Simulation summary

| crystal | space group | system | theory | remark | result | experimental value |
|---|---|---|---|---|---|---|
| Al8Te2Se3S3 | No. 156 | on the lattice of Ga8Te2Se3S3 | PBE+D3(BJ) | - | lowest q = 0 optical phonon frequency ν_opt (minus sign if imaginary) 18.58 1/cm | - |
| Bi2Te3 | R-3m | - | GFN1-xTB (tight binding) | - | GH 18.53 GPa; E_Hill 50.65 GPa; single-crystal elastic constant C11 90.39 GPa; single-crystal elastic constant C12 38.00 GPa; single-crystal elastic constant C13 58.46 GPa; single-crystal elastic constant C33 80.08 GPa | shear modulus 18 GPa (polycrystal, 300 K, resonant ultrasound), Young's modulus 32 GPa, C11 68.47 GPa (single crystal, 300 K, sound velocity), C12 21.77 GPa (single crystal, 300 K), C13 27 GPa (280 K, ultrasound), C33 52 GPa (Brillouin scattering near the c axis) |
| Hg5Se2Te3 | No. 119 | - | Stillinger-Weber (force field) | - | lowest q = 0 optical phonon frequency ν_opt (minus sign if imaginary) 30.69 1/cm | - |
| HfNb2CN2 | No. 44 | - | PET-MAD-S 1.6 (machine-learned potential) | - | cell volume per atom 11 Å³/atom | - |
| Gd5Pd3Ni6As7 | P-6 | - | PBE+U | - | maximum local spin moment 6.900 μ_B | - |
| LiCaBi | No. 216 | - | PBEsol | without LO-TO splitting | highest phonon wavenumber at q = 0 (without LO–TO splitting) 254 1/cm | - |
| Rb3BrI2 | No. 123 | - | r²SCAN | - | calculated direct gap Eg,dir 4.407 eV | - |
| HfZrTi2O8 | No. 12 | +1% biaxial strain in the (100) plane, other dimensions held | r²SCAN | - | mean nearest-neighbour distance 2.004 Å; minimum first-shell distance around Hf 2.065 Å; longest Hf bond length in the first coordination shell 2.104 Å | - |
| AgTe | No. 216 | - | PBE | - | density of states within about 0.2 eV of the Fermi energy 0.895 states/eV per atom; average Fermi velocity 5.431 10⁵ m/s | - |
| NaLaZr2O6 | Imm2 | +5.4% shear strain between [010] and [001] | HSE06 | - | calculated bandgap 5.1 eV | - |
| VSi4C4Sn | No. 44 | - | PBE | - | enthalpy of formation 0.3 eV/atom | - |
| Al4PSb3 | No. 115 | +4.5% shear strain between [001] and [110] | PBEsol | - | E_strain 6.705 meV atom⁻¹; shearing stress 1.779 GPa | - |
| Ge2Si | No. 44 | at 4 GPa | SevenNet-0 (machine-learned potential) | - | cell volume per atom 21 Å³/atom | - |
| CuAu-I ordered InGaAs2 | - | -0.75% biaxial strain in the (001) plane | HSE06 | - | calculated bandgap 0.4 eV | unstrained Ga0.5In0.5As (alloy, F-43m): band gap 0.81 eV |
| pre-perovskite PbTiO3 | No. 87 | - | optB88-vdW | - | cell volume per atom 15 Å³/atom | volume 14.65 Å³/atom (293 K, diffraction) |
| Li2SO3 | Cc | - | LDA | - | static relative permittivity 7 | - |